First-principles data

CdS in R3m by PBEsol (remark: doubtful) -> static εr 9.7 [observed: CdS (P63mc): static permittivity = 8.7 (300 K)]
BaCuIn₅ in No. 123 by PBEsol -> lowest zone-center optical phonon frequency (negative if imaginary) 33.18 cm⁻¹
In2O3 in Pbcn, -1.5% uniaxial strain along [010] by r2SCAN -> lattice parameter a 8.026 Å, lattice parameter b 5.433 Å, c 5.630 Å, density 7.511 g/cm³, average nearest-neighbor distance 2.135 Å, shortest O–neighbor distance in the first coordination shell 2.133 Å [observed: In2O3 (Pbcn): a = 7.929, b = 5.482, c = 5.59 Å (powder, on the paper's own axes); unstrained In2O3 (cubic, Ia-3): density = 7.18 g/cm³ (298 K)]
Mo₃SSe₃Te₂ in No. 156, in the unit cell of Zr₃SSe₃Te₂ by r2SCAN+rVV10 -> magnetic moment per atom 0.68 μB/atom
Ba₂LaAgF₈ in No. 139 by PBEsol (remark: doubtful) -> harmonic average of the effective mass of holes over crystal directions 7.724 m0
ordered Mg₀.₅Cd₀.₂₅Zn₀.₂₅Te in No. 25 by HSE06 -> computed lowest direct bandgap 2.381 eV
RuPt₅Al₆ in No. 12 by r2SCAN -> cell volume per atom 14.2 A^3/atom
SrSn₃Se₄ in No. 65 by CAM-B3LYP -> cell volume per atom 29.2 A^3/atom
LuMoO₄Br in No. 2, ε_[001] = -0.8%, uniaxial by r2SCAN (remark: without LO-TO splitting) -> maximum zone-center phonon frequency (no LO-TO splitting) 961 cm⁻¹
PdSi₂ in No. 140 by PBEsol -> bulk modulus B 152 GPa
LiNO₃ (lithium nitrate) in No. 167 by r2SCAN -> lowest zone-center optical phonon frequency (negative if imaginary) 137.5 cm⁻¹
ordered In₀.₇₅Ga₀.₂₅Se₀.₇₅S₀.₂₅ in No. 160 by HSE06+D3(BJ) -> bulk modulus B 35 GPa
Ba2GeAl in R3m by r2SCAN -> in-plane ρ0 × λ (⊥ c) 23.36 10⁻¹⁶ Ω m², ρλ along the c-axis 44.24 10⁻¹⁶ Ω m²
AlIn3O4 in Amm2 by PBEsol (remark: doubtful) -> harmonic average of the effective mass of holes over crystal directions 0.305 m0
LiSrBi in P4/nmm by PET-OMat-S (machine-learned potential) -> formation energy from the elements -0.81 eV atom⁻¹
ThSi2-type yttrium disilicide by HSE06 -> cell volume per atom 19.1 A^3/atom [observed: YSi2 (P6/mmm): volume = 17.71 Å³/atom (diffraction)]
SrMoF₆ in No. 149, ε_biax = +1.6% in the (112̄0) plane, all other strains zero by HSE06 (remark: doubtful: the cells may differ in a second way, such as a distortion that only some of them made, so their differences needn't come from the stated change) -> computed band gap Eg 2.36 eV
ordered W₀.₇₅Mo₀.₂₅Ge₀.₂₅Si₁.₇₅ in No. 99 by PBEsol -> cell volume per atom 13.5 A^3/atom
Sc3Ru2Au in Cmmm by PBEsol -> longitudinal wave speed cL in a polycrystal 5.196 km s⁻¹, transverse acoustic velocity vT in polycrystalline form 2.778 km s⁻¹, ΘD (elastic) 361.4 K
AlGa₂SbO₇ in No. 8 by TASK -> computed lowest direct bandgap 3.364 eV
Cu₃AgIn₂ in No. 1 by PBEsol -> cell volume per atom 15.7 A^3/atom
RbCdClBr₂ in No. 11 by PET-OMAD-S (machine-learned potential) -> Voigt–Reuss–Hill shear modulus 6.46 GPa, Young's modulus (Voigt–Reuss–Hill average) 16.92 GPa, Voigt-Reuss-Hill Poisson ratio ν_VRH 0.310, longitudinal wave speed cL in a polycrystal 2.390 km s⁻¹, transverse acoustic velocity vT in polycrystalline form 1.253 km s⁻¹, ΘD (elastic) 131.8 K
Sc₄Pt₃ in No. 166 by PBEsol (remark: without LO-TO splitting) -> maximum zone-center phonon frequency (no LO-TO splitting) 260 cm⁻¹
ordered CsGeBr₀.₅Cl₂.₅ in No. 8 by PET-MAD-S 1.6 (machine-learned potential) (remark: without LO-TO splitting) -> maximum zone-center phonon frequency (no LO-TO splitting) 310 cm⁻¹